Simulation summary

Formula, Symmetry, Theory, Remark, Longitudinal acoustic velocity (polycrystalline average) [km s⁻¹], Shear sound speed (polycrystalline) [km s⁻¹], Θ_D (elastic) [K], lab value
cadmium zinc indium oxide CdZnIn4O8, "F-43m, No. 216", PET-OMAD-S (machine-learned potential), -, 5.508, 2.641, 372.7, -
titanium aluminum nitride Ti7AlN2, "Fm-3m, No. 225", SevenNet-0 (machine-learned potential), -, 6.649, 3.493, 477.3, -
Nb2FeMn, Fm-3m, MACE-MPA-0 (machine-learned potential), -, 5.585, 2.642, 363.0, -
HgZnCd2Be2S6, "Cm, No. 8", PBEsol, -, 4.583, 2.247, 276.2, -
Ga6PAs5, "C222, No. 21", PBEsol, -, 5.059, 2.952, 346.8, -
strontium calcium magnesium antimonide Sr2CaMg6Sb6, "P-31m, No. 162", PBEsol, -, 4.316, 2.552, 273.6, -
Hf2MnRu, Fm-3m, PET-OMat-S (machine-learned potential), -, 4.469, 2.285, 299.5, -
Cs-Na-Bi compound CsNa2Bi, "Fm-3m, No. 225", PET-OMat-S (machine-learned potential), -, 2.252, 1.156, 117.0, -
InGa3NAs3, Cm, PET-OMAD-S (machine-learned potential), -, 4.564, 2.460, 297.6, -
Al4PAsSb2, "Pmm2, No. 25", PBEsol+D4+SOC, -, 5.417, 2.972, 338.7, -
ZnMg3Si4As8, "P1, No. 1", PBEsol, -, 5.199, 2.773, 324.8, -
B2 PdAl, Pm-3m, PET-OMAD-S (machine-learned potential), -, 5.344, 2.605, 360.8, -
CsRbLi3I5, Cm, PBEsol, -, 2.260, 1.238, 124.2, -
Sc-Ga-Pb compound Sc3GaPb, "Pm-3m, No. 221", PET-OMAD-S (machine-learned potential), -, 4.461, 2.702, 304.1, -
Co2PdNi2, C2/m, PBEsol, -, 5.964, 3.148, 466.4, -
inverse Heusler AlFeMn2, -, HSE06, doubtful, 5.374, 3.018, 402.7, -
Ca4H7F, "P-43m, No. 215", r²SCAN, -, 7.103, 4.284, 595.1, -
Hf-Hg-Cu compound HfHgCu4, "F-43m, No. 216", WC, -, 4.884, 2.653, 369.0, -
Y5ScC4, C2/m, PBEsol, -, 4.639, 2.531, 312.1, -
MgZn3Te2SSe, Amm2, HSE06, -, 4.228, 2.233, 250.8, -
Hf-Pd-Pb compound HfPdPb, "F-43m, No. 216", PET-OMat-S (machine-learned potential), -, 3.724, 1.949, 230.2, -
BaZnAsF, P4/nmm, PBEsol, -, 3.808, 1.949, 236.8, "Debye temperature = 292 K (polycrystal, calorimetric, T^3 term of the low-temperature specific heat)"
tantalum niobium nitride Ta2NbN3, "P-62c, No. 190", HSE06, -, 7.025, 4.101, 604.2, -
Ba-Au compound BaAu, "R-3m, No. 166", PBEsol, -, 2.060, 1.028, 101.2, -
Al-Co-Rh-Ni compound AlCoRhNi, "Pmmm, No. 47", HISS, doubtful: it relaxed to a cell whose proportions differ from the given one's by over 8%, 5.667, 2.955, 421.2, -
HfTiW, Imma, PBEsol, -, 4.112, 1.713, 221.1, -
Ba-Rh-Zn compound Ba2Rh2Zn, "Immm, No. 71", PBEsol, -, 3.249, 1.542, 180.6, -
CdZn2MgS3Se, "Cm, No. 8", PBEsol, -, 4.790, 2.360, 281.3, -
W4SiC3, Fmm2, PBEsol, -, 6.308, 3.544, 520.0, -
HfCo3B, Pm-3m, LDA, -, 6.050, 3.235, 487.2, -
cesium sodium iridium oxide Cs2NaIrO6, "Fm-3m, No. 225", MACE-MPA-0+D3(BJ) (machine-learned potential), -, 3.014, 1.251, 164.6, -
Ta-Ni-Cu compound TaNi4Cu, "F-43m, No. 216", MACE-MPA-0 (machine-learned potential), -, 5.770, 3.074, 444.2, -